compound, space group, case, experimental value, functional, remark, result
orthorhombic RhFe4La2B4, Fmmm, -, -, PBEsol+SOC, -, "near-Fermi-level density of states (DOS, window half-width ≈ 0.4 eV) 0.728 states/eV per atom; highest spin moment of any atom 1.227 Bohr magnetons; largest absolute orbital contribution to an atom's magnetic moment 0.051 Bohr magnetons"
BaSrIn2P2, P-3m1, on the lattice of BaSrAg2P2, -, HSE, -, computed band gap 0.0 eV
monoclinic ordered Ge0.875Si0.125, Cm, +1.5% axial strain in the [100] direction, -, Tersoff (force field), -, "energy difference ΔE with respect to the unstrained lattice 2.325 meV atom⁻¹; σ (uniaxial, tension positive) 2.243 GPa"
hexagonal Mo6HfP4, P-6m2, P = 6 GPa, -, SG4, -, computed band gap 0.0 eV
Zr4MoN5, R-3m, -, -, PBEsol+DMFT, -, largest lasting magnetic moment of any d shell in the paramagnetic regime 0.341 Bohr magnetons; maximum instantaneous local moment of a d shell 1.714 Bohr magnetons; ratio of the quasiparticle effective mass to the band mass 1.141
tetragonal silver gallium ditelluride, I-42d, +0.5% axial strain in the [110] direction, unstrained AgGaTe2 (I-42d): volume = 29.51 Å³/atom (diffraction), CHGNet 0.3.0 (machine-learned potential), doubtful: it relaxed to a cell whose proportions differ from the given one's by over 8%, average volume per atom 31 Å^3/atom
monoclinic iridium dinitride, P2_1/c, +1% axial strain in the [010] direction, -, HSE12s, -, computed band gap 1.1 eV
MgMn4SeTe4, R3m, -, -, PET-OMat-S+D3(BJ) (machine-learned potential), without LO-TO splitting, highest phonon wavenumber at q = 0 (without LO–TO splitting) 280 cm-1
tetragonal ordered Cd0.25Hg0.75Te, I-42m, -2% isotropic strain within the (100) plane, -, HSE, -, average volume per atom 35 Å^3/atom
monoclinic In3Zn3Ir4, P2/m, -, -, SCAN, doubtful: it includes the strain energy of another functional's geometry, E_form -0.1 eV per atom
Al4Zr2C5, R-3m, +1.5% biaxial strain in the (10-10) plane, -, r²SCAN, -, "near-Fermi-level density of states (DOS, window half-width ≈ 0.4 eV) 0.152 states/eV per atom; energy difference ΔE with respect to the unstrained lattice 6.832 meV atom⁻¹; ⟨σ∥⟩ (tension positive) 6.021 GPa"
TiBi2ScO6, R3, -, -, r²SCAN, -, bulk elastic modulus 123 GPa
tetragonal ZrHfCN, P4mm, -, -, r²SCAN, -, "near-Fermi-level density of states (DOS, window half-width ≈ 0.2 eV) 0.196 states/eV per atom"
cubic ZnCoRhTa, F-43m, "+3.6% biaxial strain parallel to (110), zero out-of-plane strain", -, GGA-PBEsol, -, "near-Fermi-level density of states (DOS, window half-width ≈ 0.2 eV) 0.659 states/eV per atom; average electron speed at the Fermi level 2.627 10⁵ m/s; spin polarization around the Fermi energy 30.60 %; highest spin moment of any atom 0.728 Bohr magnetons; magnetocrystalline anisotropy per atom (positive favours an easy axis over an easy plane) -0.018 meV atom⁻¹; MCA energy density (+ easy axis, − easy plane) -0.204 MJ/m³"
Mg3GaSn4, Pmmm, -, -, BEEF-vdW, -, E_form -0.1 eV per atom
orthorhombic dicalcium stannate, Pbam, -1.5% isotropic strain within the (001) plane, -, GGA-PBEsol, -, energy difference ΔE with respect to the unstrained lattice 4.970 meV atom⁻¹; ⟨σ∥⟩ (tension positive) -3.969 GPa